Calculations on GaRh<sub>2</sub>V in I4/mmm with DFT-r2SCAN yield a volume of 13.6 Å³/atom.
Calculations on FrK2NbO4 in I-42m with PET-MAD-S 1.6 (machine-learned potential) yield a volume of 22.2 Å³/atom.
Calculations on GaW<sub>3</sub>C<sub>2</sub> in P6<sub>3</sub>/mmc with AM05 yield a volume of 12.1 Å³/atom.
With DFT-PBEsol, we obtain for V<sub>2</sub>Mo<sub>3</sub>TiN<sub>6</sub> in P3m1 a volume of 9.3 Å³/atom.
With Stillinger-Weber (force field), we obtain for Cd2HgSe3 in P3m1 a volume of 27.8 Å³/atom.
Calculations on ZrCaLi<sub>2</sub>As<sub>4</sub> in P4mm (biaxially strained by -0.75% in the (110) plane) with DFT-PBEsol yield a volume of 18.4 Å³/atom.
Calculations on Sc<sub>2</sub>CaSiO<sub>6</sub> in Cc with DFT-HSE06 yield a volume of 12.6 Å³/atom.
Calculations on TiMoGe in Pnma with DFT-r2SCAN yield a volume of 15.8 Å³/atom.
Calculations on As<sub>10</sub>Te<sub>3</sub> in R-3m (at 3 gigapascals) with rev-vdW-DF2 yield a volume of 22.8 Å³/atom.
With DFT-PBEsol, we obtain for thortveitite-type indium digermanate in C2/m a volume of 13.0 Å³/atom. Experiment gives it a volume of 12.54 Å³/atom (diffraction).
Calculations on CoV in Pm-3m (ε_[111] = -1.5%, uniaxial) with MEAM (force field) yield a volume of 11.3 Å³/atom.
With DFT-r2SCAN, we obtain for CdMg<sub>2</sub>CaTe<sub>3</sub>Se in P1 a volume of 27.9 Å³/atom.